Calculated properties

[optB88-vdW] Pd, (110)-oriented surface, 9.6 Å film: E_vac − EF = 5.19 eV [measured: work function = 5.07 eV ((110) face, from a review of measurements)]
[PBEsol] MgZr3 (Pm-3m), (111)-oriented surface, 5.1 Å film: E_vac − EF = 4.02 eV
[r²SCAN+rVV10] WSTe (P6_3mc), sheet, 3 layers (remark: doubtful): E_vac − EF = 3.13 eV
[PBEsol] rock-salt PbTe (Fm-3m), (110) surface, 6.9 Å film: E_vac − EF = 4.48 eV [measured: PbTe (cubic, Fm-3m): work function = 5 eV (298 K)]
[PBEsol] MgCuSn (F-43m), (110)-oriented surface, 8.7 Å film: E_vac − EF = 4.32 eV
[PBEsol] PtPdGe2 (Pmn2_1), (010)-oriented surface, 17.2 Å film: E_vac − EF = 4.73 eV
[PBE] WMoTe4 (Pmn21), sheet, 1 layer: E_vac − EF = 4.32 eV
[PBE] Ag, (001)-oriented surface, 6.2 Å film: E_vac − EF = 4.33 eV [measured: work function = 4.64 eV (fcc, single crystal, (001) face)]
[PBEsol] LaNiBN (P4/nmm), (001)-oriented surface, 14.7 Å film: E_vac − EF = 2.18 eV
[PBE] AlCu (C2/m), (100) surface, 12.9 Å film: E_vac − EF = 4.43 eV
[PBEsol] MnSiSb2 (P3m1), (11-20)-oriented surface, 6.0 Å film: E_vac − EF = 4.79 eV
[r2SCAN] anatase-type IrO2, (110)-oriented surface, 4.1 Å film: E_vac − EF = 5.32 eV
[PBEsol] NbSSe, point defect Bi_{Se} in a sheet, 1 in 12 (remark: doubtful): E_vac − EF = 5.28 eV
[PBEsol] PdAsSe (P2_13), (110)-oriented surface, 12.9 Å film: E_vac − EF = 5.06 eV
[WC] SnGeTe2 (P4/mmm), (110)-oriented surface, 15.3 Å film: E_vac − EF = 4.05 eV
[PBE] Fe2CoNi (P4/mmm), (110)-oriented surface, 3.4 Å film: E_vac − EF = 4.32 eV